RPBE run on rock-salt KH finished: energy of formation = -0.2 eV per atom [experimental value: formation enthalpy = -57.7 kJ/mol (powder, tabulated standard enthalpy of formation)]
PBE run on cubic Laves phase Co₂Ta finished: spin moment of Co = 0.37 μB